Simulation summary

| Compound | Space group | Case | Theory | Remark | Result | observed |
|---|---|---|---|---|---|---|
| AgFeBO3 | P-1 | - | PBE+U | - | highest spin magnetic moment among all atomic sites 3.730 Bohr magnetons | - |
| Ag2MnCoO3 | #19 | - | PBE+U | - | highest spin magnetic moment among all atomic sites 4.540 Bohr magnetons | - |
| Ba2H6CoO6 | #14 | biaxial ε∥ = +2.4%, (010) plane | DFT-PBE | - | highest spin magnetic moment among all atomic sites 2.447 Bohr magnetons; E(ε) − E(0) 2.356 meV per atom; avg. in-plane stress (+ = tension) 1.355 GPa | - |
| Na2VO3 | Cmc21 | on the lattice of Na2SiO3 | DFT-r2SCAN | - | highest spin magnetic moment among all atomic sites 0.982 Bohr magnetons | - |
| lithium manganese arsenate | #82 | [001] axis strained uniaxially by -0.8% | DFT-PBE | - | highest spin magnetic moment among all atomic sites 4.424 Bohr magnetons; E(ε) − E(0) 0.080 meV per atom; uniaxial normal stress (compression negative) -0.190 GPa | - |
| Ru3Ga | P63/mmc | - | DFT-PBEsol | - | highest spin magnetic moment among all atomic sites 0.000 Bohr magnetons | - |
| Cs4IrPtF12 | #164 | - | DFT-r2SCAN | - | highest spin magnetic moment among all atomic sites 0.534 Bohr magnetons | - |
| jacobsite (manganese ferrite) | - | - | DFT-PBE | - | highest spin magnetic moment among all atomic sites 3.766 Bohr magnetons | ordered moment = 4.6 μB (spinel, for Mn, 4.2 K, tetrahedral A-site average, about 81% Mn, rest Fe, neutron diffraction) |
| copper chromium disulfide | #160 | biaxial ε∥ = +1%, (0001) plane | DFT (LDA) | - | highest spin magnetic moment among all atomic sites 2.778 Bohr magnetons | unstrained CuCrS2 (R3m): ordered moment = 2.37 μB (for Cr, by neutron diffraction) |
| CrZnTe2 | #166 | - | DFT-HSE06 | not the ground state | highest spin magnetic moment among all atomic sites 3.732 Bohr magnetons | - |
| Gd3OSF5 | #6 | - | PBE+U | - | highest spin magnetic moment among all atomic sites 6.840 Bohr magnetons | - |
| CoZrH3 | #63 | - | rev-vdW-DF2 | doubtful | highest spin magnetic moment among all atomic sites 0.373 Bohr magnetons | - |
| rhombohedral BiFeO3 | R3c | +2% uniaxial strain along [0001] | PBE+U | - | highest spin magnetic moment among all atomic sites 4.128 Bohr magnetons | unstrained BiFeO3 (perovskite, R3c): ordered moment = 3.7 μB (for Fe, neutron diffraction) |
| V2FeO6 | - | sheet | DFT-HSE06 | - | highest spin magnetic moment among all atomic sites 1.124 Bohr magnetons | - |
| KCoAlF6 | #74 | - | PBE+U | - | highest spin magnetic moment among all atomic sites 2.800 Bohr magnetons | - |
| CdCoF4 | #65 | sheared by +1.5% between the [001] and [100] axes | DFT-PBE | - | highest spin magnetic moment among all atomic sites 2.853 Bohr magnetons | - |